Benchmark for C4H4N4O8 (P-1)

Volume: calculated: r2SCAN+rVV10 10.04 Å³/atom | expt.: 10.70 Å³/atom (diffraction)